DFT results

Experimentally, SrTiO3 (perovskite, Pm-3m) has a smallest direct gap of 3.75 eV (ellipsometry). DFT-PBE predicts that SrTiO3 (space group P4mm) has a calculated E$_g$ (direct) of 2.398 eV.